Calculated properties

When cubic ZnCd3Se4 in P-43m is calculated with DFT (PBE) (remark: doubtful), the static ε_r is 13.0.
We ran PBE0@PBE on cubic NaO3I in P213 and found that its calculated direct band gap is 5.825 eV.
When scheelite-type MoSrO4 (strained +1.5% in shear between [001] and [110]) is calculated with MACE-MPA-0 (machine-learned potential), the elastic strain energy is 0.319 meV atom⁻¹ and the σ_shear is 0.442 GPa.
In experiments on unstrained InAu3 (Pmmn), the volume is 17.98 Å³/atom (diffraction). When epsilon-InAu3 ([100] axis strained uniaxially by +2.4%) is calculated with PET-MAD-S 1.6 (machine-learned potential), the atomic volume is 18.7 Å³/atom.
When orthorhombic CaSrPI in Pmm2 is calculated with DFT (PBEsol), the calculated E_g is 0.68 eV.
When tetragonal GaInCu2Se4 in I-4 ([001] axis strained uniaxially by +4.5%) is calculated with vdW-DF, the atomic volume is 26.6 Å³/atom.
We ran DFT (PBE) on Ta2TiSi6 in C222 and found that its formation energy is -0.50 eV/atom.
When tetragonal Sn2SrCaO6 in I-42m is calculated with PBE+D3, the effective mass of electrons is 0.28 m_e.
We ran DFT (PBEsol) on orthorhombic AlGaInSb3 in Imm2 and found that its lattice parameter a is 4.430 Å, its cell length b is 4.437 Å, its length of lattice vector c is 18.78 Å, its crystal density is 5.190 g/cc, its mean nearest-neighbour (NN) spacing is 2.692 Å and its shortest Al nearest-neighbour distance is 2.675 Å.
When trigonal In4PAs2Sb in P3m1 (P3m1 ordered phase, 40% dissimilar pairs) is calculated with DFT (PBEsol), the relative energy vs. the P3m1 ordering with 20% heteroatomic pairs is -0.424 meV atom⁻¹.
We ran CHGNet 0.3.0 (machine-learned potential) on tetragonal VFeBa2O6 in P4/mmm and found that its Hill-averaged shear modulus G_H is 61.56 GPa, its Hill Young's modulus E_H is 159.1 GPa, its elastic stiffness constant C11 is 210.2 GPa, its elastic stiffness constant C12 is 101.1 GPa, its elastic stiffness constant C13 is 89.32 GPa and its elastic stiffness constant C33 is 176.9 GPa.
We ran DFT (PBEsol) on monoclinic InScSi2O7 in C2 (external pressure of 6 GPa) and found that its longest Sc bond length in the first coordination shell is 2.131 Å and its volumetric change is -3.467 %.
We ran BLYP on orthorhombic GaInCu2O4 in Pnnm (ε_biax = +2% in the (100) plane) and found that its elastic strain energy is 7.955 meV atom⁻¹ and its average in-plane stress (tensile positive) is 4.584 GPa.
We ran PET-OMat-S (machine-learned potential) on trigonal Ir2Co in P-3m1 (ε_biax = +3% in the (0001) plane) and found that its elastic strain energy is 43.06 meV atom⁻¹ and its average in-plane stress (tensile positive) is 16.20 GPa.
When trigonal Hf3SnSe2Te6 in P3m1 is calculated with DFT (LDA), the DOS within ~0.4 eV of E_F is 0.529 states/eV per atom.
When CoNi3Si8 in Cmmm is calculated with DFT (PBE), the lattice parameter a is 7.648 Å, the cell length b is 10.79 Å, the length of lattice vector c is 3.831 Å, the crystal density is 4.828 g/cc and the mean nearest-neighbour (NN) spacing is 2.324 Å.